Computed values

Task: estimate the r²SCAN+D3(BJ) result for vanadium incorporated on the zirconium sublattice in ZrGeO4 (I41/a) (1 in 8).
Answer: calculated widest band gap in the vicinity of the Fermi level 1.200 eV and calculated HOMO-LUMO gap 1.200 eV

Task: estimate the r²SCAN+D3(BJ) result for Sc2Zn2O5 (P-3m1).
Answer: calculated widest band gap in the vicinity of the Fermi level 3.280 eV and calculated HOMO-LUMO gap 3.280 eV

Task: estimate the DD-r²SCANH result for Ca3Sb2S4Te2 (R-3m).
Answer: calculated widest band gap in the vicinity of the Fermi level 1.717 eV and calculated HOMO-LUMO gap 1.717 eV

Task: estimate the B1WC result for a neutral oxygen vacancy (VO) (next to 1 Cd, 3 Mg and 2 Zn) in ordered Mg0.5Cd0.25Zn0.25O (P4/mmm) (32-atom cell).
Answer: calculated widest band gap in the vicinity of the Fermi level 2.237 eV and calculated HOMO-LUMO gap 2.237 eV

Task: estimate the HSE12s result for Zn2SiO4 (I-42d).
Answer: calculated widest band gap in the vicinity of the Fermi level 5.211 eV and calculated HOMO-LUMO gap 5.211 eV
In experiments on Zn2SiO4 (willemite, R-3), the band gap is 5.4 eV.

Q: What does r2SCAN meta-GGA give for Ir substituting for Sr (10-fold site) in Sr3V2O8 (R-3m) (1 in 6)?
A: The calculated widest band gap in the vicinity of the Fermi level is 0.725 eV and the calculated HOMO-LUMO gap is 0.725 eV.
Experiment gives undoped Sr3V2O8 (R-3m) an optical gap of 3.75 eV (powder, diffuse reflectance edge).

Q: What does DD-RSH-CAM give for Cu substituting for Mg in Ca2MgO3 (P-3m1) (1 in 4) (remark: doubtful)?
A: The calculated widest band gap in the vicinity of the Fermi level is 7.163 eV.

Task: estimate the HSE06 hybrid DFT result for a neutral interstitial hydrogen atom (H(i)) in PdK2Te2 (C2/m) (35-atom cell).
Answer: calculated widest band gap in the vicinity of the Fermi level 0.590 eV and calculated HOMO-LUMO gap 0.000 eV

Q: What does HSEsol give for Os3Ag3K3I2Cl16 (P1) (far pair)?
A: The calculated widest band gap in the vicinity of the Fermi level is 1.192 eV, the calculated HOMO-LUMO gap is 1.165 eV, the M_tot per cell is 6 μ_B and the largest atomic spin magnetic moment is 1.353 μ_B.

Task: estimate the HSE06 hybrid DFT result for P substituting for Se in Ge4SeTe3 (Cm) (1 in 4).
Answer: calculated widest band gap in the vicinity of the Fermi level 0.461 eV and calculated HOMO-LUMO gap 0.000 eV

Task: estimate the PBEsol+SOC result for nitrogen incorporated on the oxygen sublattice (NO) (site 2 of 4) in ordered Sr0.5Ca0.5UO4 (P2/m) (1 in 16).
Answer: calculated widest band gap in the vicinity of the Fermi level 1.219 eV and calculated HOMO-LUMO gap 0.046 eV

Q: What does DD-r²SCANH give for a neutral sulfur vacancy (VS) (next to 1 Hg and 5 Mg) in ordered Mg0.75Hg0.25S (Cmmm) (32-atom cell)?
A: The calculated widest band gap in the vicinity of the Fermi level is 2.190 eV and the calculated HOMO-LUMO gap is 2.190 eV.

Task: estimate the HSE06 hybrid DFT result for phosphorus incorporated on the sulfur sublattice (PS) (site 2 of 4) in SnCdAg2S4 (Pm) (1 in 16).
Answer: calculated widest band gap in the vicinity of the Fermi level 0.819 eV and calculated HOMO-LUMO gap 0.000 eV

Task: estimate the HISS result for ordered Hg0.5Zn0.5C2N2S2 (P1).
Answer: calculated widest band gap in the vicinity of the Fermi level 4.125 eV and calculated HOMO-LUMO gap 4.125 eV

Q: What does sX-LDA give for Na2SO3 (P-3)?
A: The calculated widest band gap in the vicinity of the Fermi level is 6.074 eV and the calculated HOMO-LUMO gap is 6.074 eV.

Q: What does MS-PBEl give for Br substituting for Se (site 1 of 4) in Sc2GeSe4 (R3m) (1 in 16)?
A: The calculated widest band gap in the vicinity of the Fermi level is 0.398 eV and the calculated HOMO-LUMO gap is 0.000 eV.